Computed values

In2Ga2AlSb5 [I-4m2], (100) slab, slab thickness = 8.9 Å by GGA-PBEsol → calculated E_gap 0.6 eV
Mg2Cd2S3Te [R3m], Bi replacing Te, on 1 of 4 sublattice sites by SOGGA → substitutional energy 2.1 eV
Y6UO12 [R-3], neutral Y vacancy, 38-atom cell, from the pure elements by GGA-PBEsol → formation enthalpy 13.8 eV
Bi2Se3 [Cm] by optB86b-vdW → volume per atom 29 A^3/atom [expt.: Bi2Se3 (R-3m): volume = 28.38 Å³/atom (diffraction)]
HfTi2Zn3 [P4/mmm], neutral Zn vacancy (next to 8 Ti and 6 Zn), cell size N_atoms = 24 by optB88-vdW → calculated electronic gap between occupied and empty levels 0.000 eV
NbRhPtCu [I-4m2], (100) surface, 7.8 Å film by GGA-PBEsol → density of states within about 0.2 eV of the Fermi energy 1.034 states/eV per atom
Np [P4/nmm], (100) slab, slab thickness = 9.1 Å by MS-B86bl → electron work function 3.4 eV
Zr3Ti3GaBiSb [P-6] by rSCAN → volume per atom 20 A^3/atom
Zr2S3 [C2/m], (010) slab, slab thickness = 10.7 Å by GGA-PBEsol → electron work function 4.2 eV
RbScTl2I6 [R3], neutral I vacancy (site 2 of 2), pure-element reservoirs, 30-atom supercell by r²SCAN → formation enthalpy 2.7 eV
RbKSrCr2O8 [R3m] by MN12-SX → calculated E_gap 4.6 eV
Mg2Sn5 [P4/mbm], (100) slab, slab thickness = 15.6 Å by GGA-PBEsol → calculated E_gap 0.0 eV
LaAu2Ag2 [I4/mmm], (100) slab, slab thickness = 4.0 Å by HSE06 → density of states within about 0.2 eV of the Fermi energy 0.683 states/eV per atom
K2RuBr6 [C2/m] by HSE06 → volume per atom 32 A^3/atom
Mg4Pd2Sn5 [P2/m], neutral Mg vacancy (next to 4 Pd), cell size N_atoms = 33 by r²SCAN → density of states within about 0.4 eV of the Fermi energy 0.360 states/eV per atom
IrRhGa8Al2 [I422] by GGA-PBEsol → enthalpy of formation -0.4 eV atom⁻¹
La5CoAu2 [Pbam], (100) surface, 13.5 Å film by rMS-RPBEl (remark: doubtful: it includes the strain energy of another functional's geometry) → surface energy per unit area 0.6 J/m²
Hf2ZrTaS8 [P2/m], Nb replacing Hf (site 1 of 2), on 1 of 4 sublattice sites by rev-vdW-DF2 (remark: doubtful: it includes the strain energy of another functional's geometry) → substitutional energy 1.9 eV
CrTi2MoN4 [P3m1], (11-20) slab, slab thickness = 7.0 Å by MACE-MPA-0 (machine-learned potential) → surface energy per unit area 2.0 J/m²
Mn3Ge [P6_3/mmc], (0001) slab, slab thickness = 6.2 Å by r²SCAN → net magnetization 2.2 μB per atom
YIrGa [Pnma], Ti substituting for Y, 1 in 8 by LDA → density of states within about 0.4 eV of the Fermi energy 0.578 states/eV per atom
Co3Al4 [R3m], (11-20) slab, slab thickness = 4.1 Å by HSE06 → calculated E_gap 0.0 eV
W7Mo [R-3m], Nb replacing Mo, on 1 of 4 sublattice sites by GGA-PBEsol → density of states within about 0.4 eV of the Fermi energy 0.523 states/eV per atom
Ti2V3Al [Amm2] by PET-MAD-S 1.6 (machine-learned potential) → volume per atom 15 A^3/atom